DFT results

formula; symmetry; measured; functional; remark; result
InGe; Pm-3m; -; MACE-MPA-0 (machine-learned potential); doubtful: the cell is unstable against strain in DFT; "elastic constant C11 41.97 GPa; elastic constant C12 51.49 GPa; elastic constant C44 7.51 GPa"
elemental silicon; -; band gap = 1.12 eV (diamond cubic, 300 K, absorptance spectroscopy with Tauc analysis); HSEsol; -; computed band gap 1.09 eV